| crystal | space group | system | theory | remark | result | measured |
|---|---|---|---|---|---|---|
| Nb₄FeS₈ | F4̄3m | - | DFT-r2SCAN | doubtful: it includes the strain energy of another functional's geometry | ΔHf -1.12 eV/atom | - |
| WReS₃Te | P3m1 | - | DFT (LDA) | - | D(E) averaged from about 0.2 eV below to about 0.2 eV above EF 0.346 states/eV per atom | - |
| RbV₂O₅ | Pmmn | - | DFT-PBEsol | - | max. atomic spin moment ms 0.538 μB | - |
| Cd₄Mn₂S₃Se₃ | P3m1 | using the Cd₄Zn₂S₃Se₃ cell parameters | PBEsol0 | - | net spin moment 0.83 Bohr magnetons per atom | - |
| BaSrHgBi₂ | P3m1 | - | PET-OMAD-S (machine-learned potential) | - | K0 31 GPa | - |
| Ge₄SSe₃ | Pm | ε_[100] = +2.4%, uniaxial | rVV10 | - | calculated Eg (direct) 1.187 eV | - |
| Sc₄AlInN₆ | C2/m | - | DFT-r2SCAN | - | ΔHf -1.62 eV/atom | - |
| Ag₂CoSn | Pm | - | DFT-PBEsol | - | average nearest-neighbor distance at the 12-coordinate Co site 2.828 Å | - |
| WMo | R3̄m | at p = 6 GPa | DFT-PBEsol | - | lattice parameter a 2.946 Å; unit cell dimension c 12.46 Å; density ρ 14.88 g/cm³; average nearest-neighbour interatomic distance 2.684 Å | - |
| CaCu5-type LaCo5 | P6/mmm | - | DFT-PBE | - | D(E) averaged from about 0.2 eV below to about 0.2 eV above EF 1.649 states/eV per atom; spin polarization near the Fermi level -81.32 %; max. atomic spin moment ms 1.558 μB | ordered moment 1.6 μB (for Co, 293 K, time-of-flight neutron powder diffraction) |
| SbAsP₂ | P1 | shear strain of +6.75% between the [010] and [100] directions | DFT (LDA) | - | E(ε) − E(0) 21.62 meV per atom; τ_shear 4.695 GPa | - |
| Sr2NbSnO6 | P4/mmm | - | MACE-MPA-0 (machine-learned potential) | - | shear modulus (VRH average) 72.07 GPa; Young's modulus E in the Hill approximation 182.9 GPa; C11 227.8 GPa; C12 106.4 GPa; C13 65.18 GPa; C33 259.9 GPa | - |